DFT results

When tistarite (dititanium trioxide) is calculated with RPBE+U, the average DOS within approximately ±0.4 eV of the Fermi level is 0.327 states/eV per atom.
When CsCl-type CsH (Pm-3m) is calculated with r2SCAN (remark: doubtful: it includes the strain energy of another functional's geometry), the formation energy per atom is -0.25 eV per atom. Experiment gives CsH (Fm-3m) a formation enthalpy of -54.19 kJ/mol, or -0.2808 eV/atom (powder, 298.15 K, National Bureau of Standards evaluation of thermochemical measurements).